Within GGA-PBE, LiIn in Pm-3m, no. 221 is found to have a volume of 20.1 Å³ per atom. When LiIn (Fd-3m) is measured, the volume is 19.53 Å³/atom (diffraction).
Within CHGNet 0.3.0 (machine-learned potential), ordered Zr0.25Ti0.75O2 in Cm, no. 8 is found to have a volume of 12.5 Å³ per atom.